Calculated properties

According to HSEsol, HfZrPb in P4/nmm has a density of states N(E) averaged over approximately EF ± 0.2 eV of 0.568 states/eV per atom.

According to r2SCAN, tetragonal ordered Sn₀.₂₅Si₀.₇₅ in P4̄m2 has an a-axis length of 4.033 Å, a c of 5.751 Å, a mass density of 3.603 g/cm³, a mean nearest-neighbour (NN) spacing of 2.438 Å, a distance from silicon to the closest atom in its first coordination shell of 2.397 Å and a longest Si–neighbour distance in the first coordination sphere of 2.561 Å.

According to AM05, orthorhombic Ti₃VCN₃ in Pmm2 has a density of states N(E) averaged over approximately EF ± 0.2 eV of 0.442 states/eV per atom.

According to HSE06, tetragonal TiNbMoZn in P4mm (-1% uniaxial strain along [001]) has a lowest q = 0 optical phonon frequency ν_opt (minus sign if imaginary) of 138.1 cm^-1.

According to r2SCAN, tetragonal Ta₂MoSi₂ in P4/mbm has a mass density of 11.25 g/cm³, a mean nearest-neighbour (NN) spacing of 2.506 Å, an a-axis length of 6.552 Å, a c of 3.536 Å and an avg. NN distance at the Mo site (4 neighbors) of 2.568 Å.

At the r2SCAN level, tetragonal AgCuAl₂Te₄ in I4̄2m shows a hole eff. mass (directional harmonic avg.) of 0.289 m_0.

At the HSE06 level, triclinic WVZrSnS₈ in P1̄ shows a lowest q = 0 optical phonon frequency ν_opt (minus sign if imaginary) of -50.82 cm^-1.

At the r2SCAN level, tetragonal Sr₃AlIn₂ in P4/mmm shows a mass density of 4.420 g/cm³, a mean nearest-neighbour (NN) spacing of 3.469 Å, an a-axis length of 3.996 Å, a c of 12.22 Å and an avg. NN distance at the Al site (14 neighbors) of 3.675 Å.

According to PBEsol, cubic K₂GeF₆ has an atomic volume of 15.3 Å³/atom. In the lab, K2GeF6 (P-3m1) shows a volume of 14.13 Å³/atom (diffraction).

According to rMS-RPBEl, SnB2Se4 in I422 has a calculated smallest direct gap of 1.967 eV.

According to PET-OMAD-S (machine-learned potential), orthorhombic V₅Ru in Cmmm (-1.5% biaxial strain in the (100) plane) has a strain energy of 5.007 meV/atom and a direction-averaged in-plane stress σip (positive for tension) of -4.284 GPa.

According to r2SCAN+D3(BJ), monoclinic ScTeBr in C2/m has an average electron effective mass of 1.16 m_0.